- ZrPCl in P3m1, +2.4% biaxial strain in the (0001) plane: PBE+D3(BJ) (remark: without LO-TO splitting) highest zone-center phonon frequency 340 cm⁻¹
- trigonal InGaAlP3 in #156, uniaxial [1-100] strain of -0.75%: GFN1-xTB (tight binding) (remark: without LO-TO splitting) highest zone-center phonon frequency 389 cm⁻¹
- orthorhombic TaWCN in #25: MACE-MPA-0 (machine-learned potential) (remark: without LO-TO splitting) highest zone-center phonon frequency 446 cm⁻¹
- hexagonal close-packed aluminium, biaxially strained by +1% in the (0001) plane: rVV10 (remark: without LO-TO splitting) highest zone-center phonon frequency 314 cm⁻¹
- tetragonal SnTa2CGe2 in #119: PET-OMat-S (machine-learned potential) (remark: without LO-TO splitting) highest zone-center phonon frequency 643 cm⁻¹
- tetragonal Na3Cl2F in #139, constrained to the Ag3Cl2F lattice: DFT (PBEsol) (remark: without LO-TO splitting) highest zone-center phonon frequency 307 cm⁻¹
- monoclinic CdSbS2Br in #12, uniaxial [100] strain of -1.5%: DFT (r2SCAN) (remark: without LO-TO splitting) highest zone-center phonon frequency 323 cm⁻¹
- WMoTe4, sheet, +1.6% biaxial strain in its plane: Stillinger-Weber (force field) (remark: without LO-TO splitting) highest zone-center phonon frequency 316 cm⁻¹
- trigonal ordered CdSe0.5Te0.5 in #156: PBE+D3 (remark: without LO-TO splitting) highest zone-center phonon frequency 176 cm⁻¹
- SnSi5C6 in Cm: PET-OMAD-S (machine-learned potential) (remark: without LO-TO splitting) highest zone-center phonon frequency 876 cm⁻¹
- orthorhombic Pb2Zn3S4Se in #44: PET-OMat-S (machine-learned potential) (remark: without LO-TO splitting) highest zone-center phonon frequency 289 cm⁻¹
- rock salt niobium(III) nitride, constrained to the ZrN lattice: DFT (PBE) (remark: without LO-TO splitting) highest zone-center phonon frequency 214 cm⁻¹
- tetragonal RuNi in #123, under +4.5% shear between [001] and [100]: DFT (r2SCAN) (remark: without LO-TO splitting) highest zone-center phonon frequency 253 cm⁻¹
- trigonal TiSiC2 in #156: DFT (PBE) (remark: without LO-TO splitting) highest zone-center phonon frequency 807 cm⁻¹
- ordered MoSe0.5S1.5, two-dimensional crystal, in-plane ε_xx = ε_yy = -0.8%: Stillinger-Weber (force field) (remark: without LO-TO splitting) highest zone-center phonon frequency 498 cm⁻¹
- B2 ScAl: DFT (r2SCAN) (remark: without LO-TO splitting) highest zone-center phonon frequency 294 cm⁻¹
- K2Ag2SeTe in P4mm, +1.6% uniaxial strain along [001]: DFT (PBE) (remark: without LO-TO splitting) highest zone-center phonon frequency 131 cm⁻¹
- tetragonal TiHfCN in #119: SevenNet-0 (machine-learned potential) (remark: without LO-TO splitting) highest zone-center phonon frequency 651 cm⁻¹
- rhombohedral InCu3O2 in #166, biaxially strained by +1.2% in the (0001) plane: PW91 (remark: without LO-TO splitting) highest zone-center phonon frequency 590 cm⁻¹
- trigonal elemental sulfur (S) in #152, +2.4% (11-20) biaxial strain, out-of-plane dimension fixed: PBE+D3(BJ) (remark: without LO-TO splitting) highest zone-center phonon frequency 462 cm⁻¹ [experiment: unstrained S (orthorhombic (rhombic), Fddd): highest zone-centre phonon = 477 cm⁻¹ (100 K, Raman-active Ag internal mode, Raman scattering)]
- cubic Mg3Sb2P4 in #215, +3.6% (001) biaxial strain, out-of-plane dimension fixed: MACE-MPA-0 (machine-learned potential) (remark: without LO-TO splitting) highest zone-center phonon frequency 234 cm⁻¹
- trigonal lanthanum lutetium oxide (LaLuO3) in #156, biaxially strained by -0.8% in the (0001) plane: MACE-MPA-0 (machine-learned potential) (remark: without LO-TO splitting) highest zone-center phonon frequency 505 cm⁻¹
- hexagonal CaCuGeSe3 in #174: DFT (r2SCAN) (remark: without LO-TO splitting) highest zone-center phonon frequency 270 cm⁻¹
- zinc-blende SiGe in F-43m, +1% uniaxial strain along [111]: GFN1-xTB (tight binding) (remark: without LO-TO splitting) highest zone-center phonon frequency 331 cm⁻¹ [experiment: Si0.5Ge0.5 (diamond-type random alloy, Fd-3m): highest zone-centre phonon = 490 cm⁻¹ (film, 300 K, Raman scattering)]